Calculated properties

Q: What does DFT (r2SCAN) give for scheelite lanthanum niobate (+3% strain along [001], no Poisson relaxation)?
A: The E$_{strained}$ − E$_{unstrained}$ is 6.252 meV per atom and the uniaxial normal stress (compression negative) is 4.598 GPa.

Task: estimate the DFT (r2SCAN) result for Pd$_2$CuZn (P$\bar{1}$).
Answer: lattice parameter a 2.793 Å, b-axis length 4.442 Å, c-axis length 4.778 Å, crystal density 10.28 g/cm³, average nearest-neighbor distance ⟨d$_{NN}$⟩ 2.606 Å and average bond length from Cu to its 12 closest atoms 2.697 Å

Task: estimate the HSE12s result for MgLaNO (P4/mmm).
Answer: calculated direct band gap 1.743 eV

Task: estimate the hybrid DFT (HSE06) result for VNi$_2$Si$_2$ (I4/mmm).
Answer: cell volume per atom 12 A^3/atom

Task: estimate the hybrid DFT (HSE06) result for Mg3CdO4 (Pmmm).
Answer: cell volume per atom 10 A^3/atom

Task: estimate the SevenNet-l3i5 (machine-learned potential) result for Ag$_2$SiSe$_3$ (Imm2).
Answer: enthalpy of formation -0.2 eV atom⁻¹

Task: estimate the DFT (PBEsol) result for ZnScGaSe$_3$Te (P1).
Answer: enthalpy of formation -0.8 eV atom⁻¹

Task: estimate the PET-OMAD-S (machine-learned potential) result for tantalum digermanide (P4/nmm).
Answer: cell volume per atom 17 A^3/atom
When TaGe2 (P6222) is measured, the volume is 15.79 Å³/atom (diffraction).